Simulation summary

compound, symmetry, case, measured, functional, remark, result
RhCo₅Ni₄, "P3m1, No. 156", -0.75% biaxial strain parallel to (0001), -, MS-PBEl, -, D(E) averaged from about 0.2 eV below to about 0.2 eV above EF 0.771 states/eV per atom; spin polarization ratio near the Fermi energy -55.97 %; highest spin magnetic moment among all atomic sites 1.942 Bohr magnetons
Au₄CuAg₄, "I4̄2m, No. 121", -, -, r2SCAN, -, E_form 0.06 eV per atom
V₁₁Co, "Immm, No. 71", -, -, optB86b-vdW, -, computed energy band gap 0.00 eV
RuAl₂, "Cmcm, No. 63", -, -, optB88-vdW, -, D(E) averaged from about 0.2 eV below to about 0.2 eV above EF 0.422 states/eV per atom; total energy with respect to the Fddd structure 90.38 meV/atom
BaAlGeH, P3m1, +0.5% uniaxial strain along [0001], -, LDA, -, conduction-band effective mass 0.25 m_0
Ba₂OsAs₂, "I4/mmm, No. 139", -, -, PBEsol, -, D(E) averaged from about 0.2 eV below to about 0.2 eV above EF 0.503 states/eV per atom; spin polarization ratio near the Fermi energy -35.15 %; highest spin magnetic moment among all atomic sites 0.285 Bohr magnetons
monoclinic InSe, "C2/m, No. 12", -, -, RPA@r2SCAN, -, total energy with respect to the P63/mmc structure 10.68 meV/atom
Mn₅In₂Al, "I4/mmm, No. 139", -, -, r2SCAN-L, doubtful: it includes the strain energy of another functional's geometry, E_form 0.04 eV per atom
NiAs-type PtSn, P63/mmc, +2.25% biaxial strain in the (11-20) plane, -, r2SCAN, -, D(E) averaged from about 0.2 eV below to about 0.2 eV above EF 0.374 states/eV per atom; Fermi velocity averaged over the Fermi surface 9.561 10⁵ m/s; strain energy 12.40 meV/atom; mean in-plane stress (negative in compression) 4.255 GPa
ScMnFe₂C, "P4/mmm, No. 123", -, -, PBEsol, doubtful, single-crystal elastic constant C33 362.8 GPa; single-crystal elastic constant C44 77.17 GPa; polycrystalline Poisson's ratio ν (Hill average) 0.269; polycrystalline longitudinal sound velocity 7.013 km/s; polycrystalline transverse sound velocity 3.940 km/s; Debye characteristic temperature from elastic data 587.7 K
BF₂, "Fm3̄m, No. 225", -, -, RPA@r2SCAN, -, E_form -0.01 eV per atom
YAgSe₂, "R3̄m, No. 166", fixed ScAgSe₂ cell, -, PBEsol, -, hole eff. mass (directional harmonic avg.) 0.235 m_0
Cu₄PdSn, "C2, No. 5", -, -, HSE06, -, D(E) averaged from about 0.2 eV below to about 0.2 eV above EF 0.204 states/eV per atom
PbSn₂HgTe₄, "Imma, No. 74", "ordering with Imma symmetry, 62% of pairs unlike", -, HSE06, -, D(E) averaged from about 0.4 eV below to about 0.4 eV above EF 0.247 states/eV per atom
Al2Co5Ni, I4/mmm, -, -, HSE06, -, net magnetization 1.04 μB/atom
CuAuSn, "I4/mmm, No. 139", +3% biaxial strain parallel to (001), -, r2SCAN, doubtful, strain energy 8.959 meV/atom
Pd₂CoNiSb₈, "P1̄, No. 2", -, -, r2SCAN, -, longest Sb–X distance (X = first-shell neighbor) 2.850 angstrom
Ba₂IrPtO₆, "Fm3̄m, No. 225", -, -, MACE-MPA-0 (machine-learned potential), -, E_form -1.54 eV per atom
MgIrCuZn, "Pmmm, No. 47", -, -, SevenNet-l3i5 (machine-learned potential), doubtful: it relaxed to a cell whose proportions differ from the given one's by over 8%, min. optical phonon freq. at Γ (imag. as negative) 84.39 cm^-1
La₄Ti₃O₁₂, "R3̄, No. 148", +0.8% biaxial strain parallel to (0001), unstrained La4Ti3O12 (R-3): volume = 12.33 Å³/atom (diffraction), PBEsol, -, mean atomic volume 12.2 Å³/atom
Au₅Al, "P4/mmm, No. 123", -0.8% biaxial strain parallel to (001), -, PBEsol, -, mean atomic volume 16.6 Å³/atom
Hf3TiS5Se3, P3m1, -, -, LDA, -, D(E) averaged from about 0.4 eV below to about 0.4 eV above EF 0.182 states/eV per atom
Ba₂TaGeO₆, "P4/mmm, No. 123", -, -, HSE06, -, mean atomic volume 13.6 Å³/atom
In₅Ga₂Sb₇, "R3m, No. 160", -, -, HSE06, -, computed energy band gap 0.16 eV